{"compound": "ZnIn2SnO6", "space_group": "P-6m2", "system": "at 4.5 GPa", "method": "DFT-PBEsol", "atomic volume [Å^3/atom]": 12.3}
{"compound": "ordered Mg0.5Zn0.5O", "space_group": "P3m1", "method": "DFT-PBEsol", "atomic volume [Å^3/atom]": 9.5}
{"compound": "TiNi", "space_group": "P21/m", "system": "(010)-plane biaxial strain: -4.5%", "experimental value": "unstrained TiNi (P21/m): volume 13.70 Å³/atom (diffraction)", "method": "DFT-PBE", "atomic volume [Å^3/atom]": 13.3}
{"compound": "Al3CuCo2W2", "space_group": "Pmmm", "system": "(100)-plane biaxial strain: +0.75%", "method": "DFT-PBE", "atomic volume [Å^3/atom]": 13.5}
{"compound": "InGaAsSb", "space_group": "Pmm2", "method": "DFT-PBEsol", "atomic volume [Å^3/atom]": 28.4}
{"compound": "Co3Ag3Ga2", "space_group": "Pmmm", "method": "DFT-PBE", "atomic volume [Å^3/atom]": 14.6}
{"compound": "BaSrZr2O6", "space_group": "Pmm2", "system": "+2.4% uniaxial strain along [001]", "method": "MACE-MPA-0 (machine-learned potential)", "atomic volume [Å^3/atom]": 15.3}
{"compound": "ordered MgZr0.5Ti0.5O3", "space_group": "Pmm2", "method": "MACE-MPA-0+D3(BJ) (machine-learned potential)", "atomic volume [Å^3/atom]": 13.7}